Calculated properties

* epsilon-Ag3Sn (space group Pmmn), +4.5% biaxial strain in the (010) plane, other dimensions held: PBEsol electronic DOS in a window of about ±0.2 eV centered on the Fermi energy 0.290 states/eV per atom, mean in-plane stress σ∥ (positive = tensile) 7.475 GPa
* Nd2O2Se (space group P-3m1), +2% biaxial strain in the (0001) plane, other dimensions held: PBEsol electronic DOS in a window of about ±0.2 eV centered on the Fermi energy 5.150 states/eV per atom, near-EF spin polarization 100 %, maximum local spin moment 3.028 Bohr magnetons
* K2TeBrF6 (space group Fm-3m): r2SCAN electronic DOS in a window of about ±0.2 eV centered on the Fermi energy 0.382 states/eV per atom
* Cu2GePAs (space group No. 99), constrained to the Cu2PbPAs lattice: PBE (remark: doubtful) electronic DOS in a window of about ±0.2 eV centered on the Fermi energy 0.469 states/eV per atom
* fcc Ir (space group Fm-3m): PBEsol electronic DOS in a window of about ±0.2 eV centered on the Fermi energy 0.903 states/eV per atom, ⟨vF⟩ 7.988 10⁵ m/s, Hill shear modulus 242.6 GPa, polycrystalline Young's modulus (Hill) 602.2 GPa, elastic modulus C11 643.5 GPa, elastic modulus C12 259.3 GPa [experimental value: shear modulus 209 GPa (fcc), Young's modulus 528 GPa (fcc, 293 K), C11 590 GPa (fcc), C12 242 GPa (single crystal, 300 K)]
* Ni2GaAl2 (space group P3m1): revPBE electronic DOS in a window of about ±0.2 eV centered on the Fermi energy 0.269 states/eV per atom
* PdReTe4 (space group No. 164), pressure: 6 GPa: rev-vdW-DF2 electronic DOS in a window of about ±0.2 eV centered on the Fermi energy 0.881 states/eV per atom
* Nb3Rh (space group Pm-3n): PBEsol electronic DOS in a window of about ±0.2 eV centered on the Fermi energy 0.765 states/eV per atom
* Fe2Co3Cu3 (space group No. 99), (001) biaxial strain, ε∥ = +3.6%, ε⊥ = 0: PBE electronic DOS in a window of about ±0.2 eV centered on the Fermi energy 0.850 states/eV per atom, near-EF spin polarization -62.13 %, maximum local spin moment 2.816 Bohr magnetons, mean in-plane stress σ∥ (positive = tensile) 10.16 GPa
* PtCo3Sn2Si2 (space group No. 6): WC electronic DOS in a window of about ±0.2 eV centered on the Fermi energy 0.576 states/eV per atom
* L12 CuNi3: LDA (remark: doubtful) electronic DOS in a window of about ±0.2 eV centered on the Fermi energy 1.229 states/eV per atom, ⟨vF⟩ 2.556 10⁵ m/s, near-EF spin polarization -45.66 %
* Cr3PtN (space group Pm-3m): PBEsol electronic DOS in a window of about ±0.2 eV centered on the Fermi energy 1.362 states/eV per atom, near-EF spin polarization 5.59 %, maximum local spin moment 0.328 Bohr magnetons
* PrRu2Si2 (space group No. 139): PBE electronic DOS in a window of about ±0.2 eV centered on the Fermi energy 1.198 states/eV per atom, near-EF spin polarization 58.68 %, maximum local spin moment 1.939 Bohr magnetons [experimental value: ordered moment 2.7 μB (for Pr, roughly, at 4.5 K)]
* SnSeTe (space group P63mc): rev-vdW-DF2 electronic DOS in a window of about ±0.2 eV centered on the Fermi energy 0.616 states/eV per atom
* RuCu (space group C2/m): LDA electronic DOS in a window of about ±0.2 eV centered on the Fermi energy 0.844 states/eV per atom, ⟨vF⟩ 3.276 10⁵ m/s
* PtCoAl4 (space group No. 123): PBE electronic DOS in a window of about ±0.2 eV centered on the Fermi energy 0.478 states/eV per atom